First-principles data

When InAg5SbO6 (P312) is calculated with MACE-MPA-0 (machine-learned potential), the lowest Γ-point phonon frequency excluding acoustic modes (imaginary reported as negative) is 36.37 1/cm.

We ran PET-MAD-S 1.6 (machine-learned potential) on ε-CoSi (ε_biax = -2% in the (001) plane) and found that its lowest Γ-point phonon frequency excluding acoustic modes (imaginary reported as negative) is 197.1 1/cm.

When AuNaO2 (C2/m) is calculated with MACE-MPA-0 (machine-learned potential), the lowest Γ-point phonon frequency excluding acoustic modes (imaginary reported as negative) is 86.23 1/cm.

We ran r2SCAN on natrite (Na2CO3) and found that its lowest Γ-point phonon frequency excluding acoustic modes (imaginary reported as negative) is -57.90 1/cm, its orientationally averaged electronic relative permittivity ε_r,∞ is 2.273 and its n_∞ (orientational average) is 1.508. Experimentally, it has a refractive index of 1.535 (powder).

We ran MACE-MPA-0 (machine-learned potential) on ZrSe (P6_3/mmc) (constrained to the ZrTe lattice) and found that its lowest Γ-point phonon frequency excluding acoustic modes (imaginary reported as negative) is 85.23 1/cm.

When Cd7ZnSe8 (P3m1) is calculated with Stillinger-Weber (force field), the lowest Γ-point phonon frequency excluding acoustic modes (imaginary reported as negative) is 24.69 1/cm.

We ran PET-OMat-S (machine-learned potential) on NaSb (P4/mmm) and found that its lowest Γ-point phonon frequency excluding acoustic modes (imaginary reported as negative) is 105.5 1/cm.

We ran SevenNet-l3i5 (machine-learned potential) on SnGe2S3 (P3m1) (remark: doubtful: it relaxed to a cell whose proportions differ from the given one's by over 8%) and found that its lowest Γ-point phonon frequency excluding acoustic modes (imaginary reported as negative) is 42.78 1/cm.

We ran MACE-MPA-0 (machine-learned potential) on HfTiC2 (P4/mmm) and found that its lowest Γ-point phonon frequency excluding acoustic modes (imaginary reported as negative) is 196.6 1/cm.

We ran vdW-DF-C09 on CaTe (P63/mmc) and found that its lowest Γ-point phonon frequency excluding acoustic modes (imaginary reported as negative) is 91.74 1/cm.

When SnC7 (P-43m) is calculated with r2SCAN, the lowest Γ-point phonon frequency excluding acoustic modes (imaginary reported as negative) is 311.5 1/cm.

We ran LDA on ScYN2 (P4/mmm) and found that its lowest Γ-point phonon frequency excluding acoustic modes (imaginary reported as negative) is -140.5 1/cm.

When WTa2N3 (R32) is calculated with r2SCAN, the lowest Γ-point phonon frequency excluding acoustic modes (imaginary reported as negative) is 164.7 1/cm.

When Ge3N2 (R3m) is calculated with PET-OMat-S (machine-learned potential), the lowest Γ-point phonon frequency excluding acoustic modes (imaginary reported as negative) is -78.23 1/cm.

When Ga2InP2As (P3m1) (under an applied pressure of 6 GPa) is calculated with PET-MAD-S 1.6 (machine-learned potential), the lowest Γ-point phonon frequency excluding acoustic modes (imaginary reported as negative) is 42.28 1/cm.

We ran MACE-MPA-0 (machine-learned potential) on TaMnFe4 (P-6m2) and found that its lowest Γ-point phonon frequency excluding acoustic modes (imaginary reported as negative) is 86.89 1/cm.

When a sheet of TaS2 is calculated with PBEsol, the lowest Γ-point phonon frequency excluding acoustic modes (imaginary reported as negative) is 226.0 1/cm.

When In4Se3S (P3m1) is calculated with MACE-MPA-0+D3(BJ) (machine-learned potential), the lowest Γ-point phonon frequency excluding acoustic modes (imaginary reported as negative) is 19.80 1/cm.

We ran PBE on an atomically thin sheet of WNbS4 (biaxial in-plane strain ε = +3%) and found that its lowest Γ-point phonon frequency excluding acoustic modes (imaginary reported as negative) is 122.5 1/cm.

We ran GFN1-xTB (tight binding) on BN (Fmm2) (-2.4% uniaxial deformation along [100]) and found that its lowest Γ-point phonon frequency excluding acoustic modes (imaginary reported as negative) is 624.4 1/cm.

We ran PBE on hcp Mg (P63/mmc) (+1% biaxial strain in the (0001) plane) and found that its lowest Γ-point phonon frequency excluding acoustic modes (imaginary reported as negative) is 155.7 1/cm.

When Al3GaN4 (P-43m) (ε_biax = +2% in the (001) plane) is calculated with PBE, the lowest Γ-point phonon frequency excluding acoustic modes (imaginary reported as negative) is 238.4 1/cm and the orientationally averaged electronic relative permittivity ε_r,∞ is 4.977.

When Hg2SSe (P3m1) (-1% uniaxial deformation along [0001]) is calculated with Stillinger-Weber (force field), the lowest Γ-point phonon frequency excluding acoustic modes (imaginary reported as negative) is 49.90 1/cm.

When Ti4SiAl3 (Cmmm) is calculated with PET-OMAD-S (machine-learned potential), the lowest Γ-point phonon frequency excluding acoustic modes (imaginary reported as negative) is 127.9 1/cm.

We ran PBEsol on Ga2PSb (P-4m2) (+3% biaxial strain in (001), no Poisson relaxation) and found that its lowest Γ-point phonon frequency excluding acoustic modes (imaginary reported as negative) is 72.91 1/cm.

When Ge5Si (P3m1) (under an applied pressure of 1 GPa) is calculated with PBE, the lowest Γ-point phonon frequency excluding acoustic modes (imaginary reported as negative) is 55.79 1/cm.

We ran PET-OMAD-S (machine-learned potential) on Al6GaBAs8 (P-42m) and found that its lowest Γ-point phonon frequency excluding acoustic modes (imaginary reported as negative) is 70.69 1/cm.

We ran GFN1-xTB (tight binding) on AlGaInP3 (Cm) and found that its lowest Γ-point phonon frequency excluding acoustic modes (imaginary reported as negative) is 68.39 1/cm.

When Ru4GeSi3 (R3) (ε_biax = +1% in the (0001) plane) is calculated with PBEsol, the lowest Γ-point phonon frequency excluding acoustic modes (imaginary reported as negative) is 146.1 1/cm.

When β-Si3N4 (P63/m) (+2.25% biaxial strain in the (11-20) plane, other dimensions held) is calculated with PBEsol, the lowest Γ-point phonon frequency excluding acoustic modes (imaginary reported as negative) is 176.4 1/cm, the orientationally averaged electronic relative permittivity ε_r,∞ is 4.384 and the n_∞ (orientational average) is 2.094. Measurements on unstrained Si3N4 (P63/m) find an electronic permittivity of 4. Measurements on unstrained Si3N4 (β, P63/m) find a refractive index of 2.05 (at 589 nm, in the basal plane).

We ran Tersoff (force field) on SiGe (P3m1) and found that its lowest Γ-point phonon frequency excluding acoustic modes (imaginary reported as negative) is 100.5 1/cm.

We ran PBE on fluorite-type NiSi2 (under an applied pressure of 16 GPa) and found that its lowest Γ-point phonon frequency excluding acoustic modes (imaginary reported as negative) is 354.3 1/cm.